DFT results

## YScAlN3 (P3m1)
DFT-LDA results
volume per atom: 11.0 Å³/atom

## ThSc3As4 (Pm-3m)
DFT (PBEsol) results
volume per atom: 22.2 Å³/atom

## hydrophilite (CaCl<sub>2</sub>)
MACE-MPA-0+D3(BJ) (machine-learned potential) results
volume per atom: 27.4 Å³/atom
measured: volume 28.09 Å³/atom (diffraction)

## alpha-cristobalite SiO<sub>2</sub>
MACE-MPA-0 (machine-learned potential) results
volume per atom: 15.5 Å³/atom
measured: volume 14.11 Å³/atom (10 K, diffraction)

## trigonal AlBP<sub>2</sub> (P3m1)
PET-OMAD-S (machine-learned potential) results
volume per atom: 15.7 Å³/atom

## hexagonal TiO<sub>2</sub> (P6<sub>2</sub>22)
DFT (r2SCAN) results
volume per atom: 19.8 Å³/atom
measured: TiO2 (P42/mnm): volume 10.39 Å³/atom (300 K, diffraction)

## rhombohedral ordered AlP<sub>0.5</sub>As<sub>0.5</sub> (R3m)
DFT (PBEsol) results
volume per atom: 21.7 Å³/atom

## monoclinic WTeO<sub>6</sub> (P2<sub>1</sub>)
DFT (r2SCAN) results
volume per atom: 13.0 Å³/atom

## monoclinic ZnHfO<sub>3</sub> (C2/m)
SevenNet-l3i5+D3(BJ) (machine-learned potential) results
volume per atom: 12.5 Å³/atom

## cubic ZnO (Pm-3n)
rigid-ion Morse (force field) results
volume per atom: 14.3 Å³/atom
measured: ZnO (P63mc): volume 11.90 Å³/atom (293 K, diffraction)

## rhombohedral SrTiO<sub>3</sub> (R3m)
DFT (PBEsol) results
volume per atom: 11.9 Å³/atom
measured: SrTiO3 (Pm-3m): volume 11.91 Å³/atom (diffraction)

## orthorhombic Sc<sub>2</sub>In<sub>2</sub>AlN<sub>5</sub> (Imm2)
PET-MAD-S 1.6 (machine-learned potential) results
volume per atom: 11.3 Å³/atom

## beta-CsCl
DFT (PBEsol) results
volume per atom: 41.1 Å³/atom
measured: volume 43.24 Å³/atom (diffraction)

## cubic BaSrZrTiO<sub>6</sub> (F-43m)
DFT-LDA results
volume per atom: 13.0 Å³/atom

## monoclinic Co<sub>5</sub>Ni<sub>3</sub>Ge<sub>5</sub>Si<sub>3</sub> (Pm)
SevenNet-0 (machine-learned potential) results
volume per atom: 12.7 Å³/atom

## tetragonal BaZn<sub>2</sub>Sn<sub>2</sub> (P4/nmm)
PET-OMat-S (machine-learned potential) results
volume per atom: 26.4 Å³/atom
measured: volume 24.92 Å³/atom (diffraction)

## cubic ordered GeTe<sub>0.25</sub>S<sub>0.75</sub> (Pm-3m)
MS2 results
volume per atom: 21.4 Å³/atom

## monoclinic MgZnSi<sub>2</sub>N<sub>4</sub> (Pc)
MACE-MPA-0 (machine-learned potential) results
volume per atom: 10.7 Å³/atom

## tetragonal Cs<sub>2</sub>TiBrCl<sub>5</sub> (I4mm)
optB88-vdW results
volume per atom: 30.2 Å³/atom

## tetragonal ordered Cd<sub>0.5</sub>Zn<sub>0.5</sub>Te (P-4m2)
revPBE results
volume per atom: 33.5 Å³/atom

## orthorhombic GaAl<sub>2</sub>P<sub>3</sub> (Imm2)
PET-OMAD-S (machine-learned potential) results
volume per atom: 20.4 Å³/atom

## tetragonal Mg<sub>4</sub>ZrGeO<sub>8</sub> (I-4)
DFT (PBEsol) results
volume per atom: 13.0 Å³/atom

## tetragonal CoAl<sub>6</sub> (I4/mmm)
DFT (PBEsol) results
volume per atom: 14.8 Å³/atom

## cubic SrF2 (Fm-3m)
DFT (PBEsol) results
volume per atom: 15.9 Å³/atom
measured: volume 15.54 Å³/atom (diffraction)

## Sn2SiGe5 (P3m1)
GFN1-xTB (tight binding) results
volume per atom: 25.9 Å³/atom

## diamond-cubic Ge
DFT (PBE) results
volume per atom: 23.9 Å³/atom
measured: volume 22.63 Å³/atom (diffraction)

## Ni2B (I4/mcm)
DFT (PBEsol) results
volume per atom: 8.5 Å³/atom
measured: volume 8.82 Å³/atom (diffraction)

## rhombohedral Li<sub>2</sub>Ag<sub>2</sub>Cl<sub>3</sub>Br (R3m)
PET-OMat-S (machine-learned potential) results
volume per atom: 20.6 Å³/atom

## In2ScAlO6 (Cm)
MACE-MPA-0 (machine-learned potential) results
volume per atom: 12.2 Å³/atom

## trigonal LiNbO<sub>3</sub>
DFT (PBE) results
volume per atom: 10.9 Å³/atom
measured: volume 10.63 Å³/atom (293 K, diffraction)

## tetragonal Al<sub>2</sub>SbBi (P4mm)
PBE+D3(BJ) results
volume per atom: 26.6 Å³/atom

## monoclinic ordered In<sub>0.5</sub>Ga<sub>0.5</sub>Se (Cm)
PBE+D3(BJ) results
volume per atom: 26.7 Å³/atom